Simulation summary

KFe₂S₆ (space group Fd-3m), at p = 8 GPa by DFT-PBE (remark: not the ground state) → volume per atom 18 Å³ per atom
Ga₂B₃N₃As₂ (space group Cm) by DFT-PBE → volume per atom 11 Å³ per atom
Cd4Hg2STe5 (space group P3m1), -1% uniaxial strain along [0001] by Stillinger-Weber (force field) → volume per atom 32 Å³ per atom
AlB2-type MgB2 (space group P6/mmm), +4.5% uniaxial strain along [1-100] by DFT-PBE → volume per atom 10 Å³ per atom [expt.: unstrained MgB2 (P6/mmm): volume = 9.68 Å³/atom (diffraction)]
Co₄B₃ (space group C2/c), at p = 5 GPa by DFT-PBEsol → volume per atom 8 Å³ per atom
titanium dioxide-II, -0.75% (100) biaxial strain by MACE-MPA-0 (machine-learned potential) → volume per atom 10 Å³ per atom [expt.: unstrained TiO2 (P42/mnm): volume = 10.39 Å³/atom (diffraction)]
Sr₂MgTeO₆ (space group C2/m) by DFT-PBEsol → volume per atom 12 Å³ per atom
Ga₃Al₂Sb₃Bi₂ (space group R3m) by DFT-PBEsol → volume per atom 30 Å³ per atom
Ge₂ScGaSe₅ (space group P3m1) by rev-vdW-DF2 → volume per atom 23 Å³ per atom
zinc-blende magnesium selenide by PET-OMAD-S+D3(BJ) (machine-learned potential) → volume per atom 25 Å³ per atom
TiWC (space group P3m1) by DFT-r2SCAN → volume per atom 13 Å³ per atom
Ni₄GeSi₃ (space group Pm), +1.2% (001) biaxial strain by DFT-PBEsol → volume per atom 12 Å³ per atom
wurtzite cadmium sulfide, [0001] axis strained uniaxially by +1.2% by PET-OMAD-S (machine-learned potential) → volume per atom 25 Å³ per atom [expt.: unstrained CdS (P63mc): volume = 25.12 Å³/atom (diffraction)]
Ba₂ScNbO₆ (space group P4/mmm), [110] axis strained uniaxially by -0.5% by SevenNet-0 (machine-learned potential) → volume per atom 15 Å³ per atom
CuGaAsCl (space group I212121), at 4 GPa by DFT-PBE → volume per atom 21 Å³ per atom
YAlO₃ (yttrium orthoaluminate) (space group Imma), [001] axis strained uniaxially by -0.75% by DFT-PBE → volume per atom 10 Å³ per atom [expt.: unstrained YAlO3 (P63/mmc): volume = 12.34 Å³/atom (diffraction)]
MnFe₂Ge (space group Fm-3m) by DFT-PBEsol → volume per atom 11 Å³ per atom
GeSiO4 (space group I-4) by rigid-ion Morse (force field) (remark: doubtful) → volume per atom 19 Å³ per atom
Ni3Cu3Sn2 (space group R3m), at 20 GPa by PET-OMat-S (machine-learned potential) → volume per atom 12 Å³ per atom
cubic BaTiO3 (space group Pm-3m) by SCAN → volume per atom 13 Å³ per atom [expt.: volume = 12.87 Å³/atom (diffraction)]
CO₂ (carbon dioxide) (space group Ima2), +2% (010) biaxial strain by DFT-PBEsol → volume per atom 9 Å³ per atom [expt.: unstrained CO2 (Pa-3): volume = 14.82 Å³/atom (150 K, diffraction)]
Eu₂SmAl₁₁ (space group Immm) by PBE+U → volume per atom 21 Å³ per atom
H₂Mg₂SiO₅ (space group Imm2), +2% (001) biaxial strain by DFT-PBEsol → volume per atom 12 Å³ per atom
Rb3Na2Br5 (space group I4/mmm), +1.5% biaxial strain in the (001) plane by RPBE → volume per atom 42 Å³ per atom
Sn₂Ge₂SeS₂Te (space group Pm), Pm-ordered, unlike-pair fraction 22% by MACE-MPA-0 (machine-learned potential) → volume per atom 27 Å³ per atom
TiTa₂IrCo₈ (space group Cm), +2% (001) biaxial strain by PET-OMat-S (machine-learned potential) → volume per atom 13 Å³ per atom
NiGe2 (space group Cmce), -1% biaxial strain in the (001) plane by DFT-r2SCAN → volume per atom 15 Å³ per atom
Th₂BiO₂I (space group P4mm) by DFT-r2SCAN (remark: doubtful: it relaxed to a cell whose proportions differ from the given one's by over 8%) → volume per atom 26 Å³ per atom
Ru₅Cu₂Al₃ (space group P2/m), at p = 15 GPa by PET-OMat-S (machine-learned potential) → volume per atom 12 Å³ per atom
K2TaNbO6 (space group Fm-3m), at 5 GPa by DFT-r2SCAN → volume per atom 13 Å³ per atom
InAlB2N4 (space group P3m1) by DFT-PBEsol → volume per atom 9 Å³ per atom
RhCu3 (space group Cmme) by BLYP → volume per atom 13 Å³ per atom